## Ta₃V₅O₂₀ (P4, No. 75)
r²SCAN+U results
bulk modulus: 51 GPa

## La₄Se₄I (I4/m, No. 87)
r²SCAN+rVV10 results
bulk modulus: 51 GPa

## Zr₃Mo₃GeC₅ (R3m, No. 160)
GGA-PBEsol results
bulk modulus: 256 GPa

## Cu₃GeTa₃O₁₁ (R3̄c, No. 167)
r²SCAN+U results
bulk modulus: 221 GPa

## UB₁₂ (uranium dodecaboride) (Fm3̄m, No. 225)
r²SCAN results
bulk modulus: 234 GPa
experimental value: bulk modulus 249 GPa

## tetragonal perovskite TiSnO₃
r²SCAN+U results
bulk modulus: 75 GPa
experimental value: TiSnO3 (R-3): bulk modulus 23 GPa (synchrotron powder diffraction in a diamond anvil cell to 19 GPa)

## Sc₂TcAg (Fm3̄m, No. 225)
r²SCAN results
bulk modulus: 116 GPa

## cubic cadmium indium sulfide
r²SCAN results
bulk modulus: 74 GPa
experimental value: bulk modulus 78 GPa (powder, high-pressure X-ray diffraction)